Task: estimate the SevenNet-l3i5 (machine-learned potential) result for SnPbNa2O4 (space group P-6m2).
Answer: volume per atom 16.4 A^3/atom

Q: What does PBEsol give for zirconium silicon selenide (space group P4/nmm)?
A: The volume per atom is 18.0 A^3/atom.
When ZrSiSe (P4/nmm) is measured, the volume is 18.30 Å³/atom (diffraction).

Q: What does HSE06@PBE give for RbH2PO4 (space group I-42d)?
A: The calculated direct band gap is 7.087 eV.

Task: estimate the r2SCAN result for AuCu2Cl3 (space group P-3m1) (remark: doubtful: it includes the strain energy of another functional's geometry).
Answer: formation enthalpy -0.27 eV/atom